triclinic AlPTe3Se (P1, #1) by MS0 → volume 32.8 Å³ per atom
orthorhombic Al5PAs3Sb (Imm2, #44) by SCAN+rVV10 → volume 23.4 Å³ per atom
BaIrF6 (R-3m), +1.5% biaxial strain in the (11-20) plane by SevenNet-l3i5 (machine-learned potential) → volume 15.8 Å³ per atom [lab value: unstrained BaIrF6 (R-3): volume 14.38 Å³/atom (293 K, diffraction)]
Cs2Al2P2S (C2/m), +1% biaxial strain in the (001) plane by PBEsol+D3(BJ) → volume 26.3 Å³ per atom
cubic barium silicofluoride (BaSiF6) (Fm-3m, #225), +4.5% (001) biaxial strain by vdW-DF-cx → volume 21.4 Å³ per atom [lab value: unstrained BaSiF6 (R-3m): volume 13.08 Å³/atom (diffraction)]
wurtzite aluminium phosphide, -1% (0001) biaxial strain by PBEsol → volume 20.1 Å³ per atom
trigonal ordered GaP0.5Sb0.5 (P3m1, #156) by r2SCAN → volume 24.4 Å³ per atom
tetragonal K3InBr4 (I4/mmm, #139) by PBEsol → volume 34.9 Å³ per atom